GaAl2P2As in P3m1 by PBE => volume 22 A^3/atom
Ta2Nb2AsP3 in C2, [100] axis strained uniaxially by -1% by PET-OMat-S (machine-learned potential) => volume 16 A^3/atom
B2 CoAl in Pm-3m, at 10 GPa by PBEsol => volume 11 A^3/atom
VNbO4 in Cmmm, [100] axis strained uniaxially by -1.2% by SevenNet-0 (machine-learned potential) => volume 12 A^3/atom
In2PAs in R3m by PET-MAD-S 1.6 (machine-learned potential) => volume 27 A^3/atom
In5Sb4Bi in R3m, biaxially strained by +0.8% in the (0001) plane by PET-OMat-S+D3(BJ) (machine-learned potential) => volume 36 A^3/atom
Ti2TaMoSi4 in Pmm2, -1.5% biaxial strain in the (001) plane by PBE => volume 15 A^3/atom
Ba2Au3Sc3O8 in R32 by MACE-MPA-0 (machine-learned potential) => volume 16 A^3/atom
cubic BaPbO3 in Pm-3m by PET-MAD-S 1.6 (machine-learned potential) => volume 16 A^3/atom [expt.: BaPbO3 (C2/m): volume = 15.47 Å³/atom (diffraction)]
Ga2AsSb in R3m by SevenNet-0 (machine-learned potential) => volume 27 A^3/atom
HfZrC2 in Cm by PET-OMAD-S (machine-learned potential) => volume 12 A^3/atom
CaZrO3 in P3m1, biaxially strained by -1% in the (0001) plane by rigid-ion Morse (force field) => volume 13 A^3/atom [expt.: unstrained CaZrO3 (Pm-3m): volume = 12.99 Å³/atom (diffraction)]